Calculated properties

At the PBEsol+D3 level, ZnCdTe2 (space group P3m1, No. 156) shows a bulk modulus B_0 of 52 GPa.

According to DFT (PBE), MnRbCsCl4 (space group I4mm, No. 107) (spins antiparallel between neighbouring (110) planes) has an average volume per atom of 31.5 Å³/atom.

At the SevenNet-0 (machine-learned potential) level, ZnMgTe2 (space group P-4m2, No. 115) (remark: without LO-TO splitting) shows a top zone-centre optical mode of 262 cm-1.

At the DFT (PBEsol) level, In2BAlN4 (space group I-4) shows a lattice parameter a of 4.564 Å, a c-axis length of 8.535 Å, a ρ_calc of 6.042 g cm⁻³, a mean nearest-neighbour distance of 1.783 Å, a shortest In–neighbor distance in the first coordination shell of 2.147 Å and a longest center-to-vertex distance in the In coordination polyhedron of 2.191 Å.

At the r2SCAN meta-GGA level, CuAu-ordered AlGaN2 (space group P-4m2, No. 115) shows a theoretical E_g (direct) of 3.362 eV.

According to MACE-MPA-0 (machine-learned potential), NbTaCSi (space group P4/mmm) has a softest optical mode frequency at q = 0 (negative if unstable) of -30.42 cm-1.

At the DFT (PBEsol) level, orthorhombic Ca2Si (space group Pnma) (-3% uniaxial strain along [010], other dimensions held) shows a mean nearest-neighbour distance of 2.982 Å, a shortest Ca–neighbor distance in the first coordination shell of 2.919 Å and a longest center-to-vertex distance in the Ca coordination polyhedron of 3.160 Å.

According to HSE06 hybrid DFT, PbSb2Te4 (space group R-3m) has a theoretical E_g (direct) of 0.434 eV.

According to AM05, VHfO4 (space group R-3m, No. 166) has a magnetic moment of 0.17 μ_B/atom.

According to DFT (PBE), Ti2HfN2O (space group I4mm, No. 107) (under biaxial strain of -4.5% in the (001) plane) has a theoretical bandgap energy of 0.00 eV.

At the rev-vdW-DF2 level, Ge2SbS2I3 (space group Cmcm, No. 63) shows a lattice parameter a of 4.137 Å, a b-axis lattice constant of 13.75 Å, a c-axis length of 15.75 Å, a ρ_calc of 5.279 g cm⁻³, a mean nearest-neighbour distance of 2.754 Å and a shortest I–neighbor distance in the first coordination shell of 3.015 Å.

In the lab, TaC (Fm-3m) shows a bulk modulus of 344 GPa (room-temperature experiment of Brown et al. 1966). At the r2SCAN+D3(BJ)-ATM level, TaC (space group P63/mmc) shows a bulk modulus B_0 of 272 GPa.